When C10H14MgN4O8 (P-1) at ambient pressure is measured, the volume is 9.69 Å³/atom (293 K, diffraction). When C10H14MgN4O8 (P-1) (at 2 GPa) is calculated with PET-MAD-S 1.6+D3(BJ) (machine-learned potential), the volume per atom is 8.3 Å³/atom.
We ran LDA on ScIr₂Cd (No. 225) and found that its volume per atom is 15.8 Å³/atom.
When HgZnSeTe (No. 5) (P1 order with 50% unlike pairs) is calculated with MACE-MPA-0+D3(BJ) (machine-learned potential), the volume per atom is 28.7 Å³/atom.
When BaZn₂ (No. 74) is calculated with PBEsol, the volume per atom is 24.4 Å³/atom.
When Nb₉Ir (No. 12) is calculated with PBEsol, the volume per atom is 17.0 Å³/atom.
When Sb₂RuFeO₆ (No. 8) (-3% uniaxial strain along [100]) is calculated with CHGNet 0.3.0 (machine-learned potential) (remark: doubtful: it relaxed to a cell whose proportions differ from the given one's by over 8%), the volume per atom is 14.4 Å³/atom.
Measurements on MgMoN2 (P63/mmc) find a volume of 9.68 Å³/atom (298 K, diffraction). We ran PBEsol on MgMoN₂ (No. 187) and found that its volume per atom is 9.9 Å³/atom.
Measurements on unstrained Ag (Fm-3m) find a volume of 16.87 Å³/atom (diffraction). We ran SevenNet-0 (machine-learned potential) on elemental silver (+1.5% biaxial strain in the (110) plane) and found that its volume per atom is 18.3 Å³/atom.
We ran r2SCAN on Hf2Ti3CN4 (I4mm) (-3% biaxial strain in the (110) plane) and found that its volume per atom is 10.1 Å³/atom.
When SrYAuS3 (C2/m) is calculated with MACE-MPA-0+D3(BJ) (machine-learned potential), the volume per atom is 22.3 Å³/atom.
When TiNb₄ (No. 12) (-0.8% uniaxial strain along [100]) is calculated with HSE06, the volume per atom is 17.6 Å³/atom.
We ran r2SCAN on YGe₂ (No. 141) (+1% biaxial strain in the (001) plane) and found that its volume per atom is 21.9 Å³/atom.
Experimentally, SbPOCl8 (Pnma) at ambient pressure has a volume of 26.86 Å³/atom (diffraction). When SbPOCl₈ (No. 62) (at 1.5 GPa) is calculated with PET-OMat-S+D3(BJ) (machine-learned potential), the volume per atom is 23.9 Å³/atom.
We ran LDA on Sn₂Ge₅S₇ (No. 166) and found that its volume per atom is 20.2 Å³/atom.
When Hg3Zn2S5 (R3m) is calculated with MACE-MPA-0+D3(BJ) (machine-learned potential), the volume per atom is 23.3 Å³/atom.
When In₃As₂Sb (No. 157) is calculated with PET-OMAD-S (machine-learned potential), the volume per atom is 30.3 Å³/atom.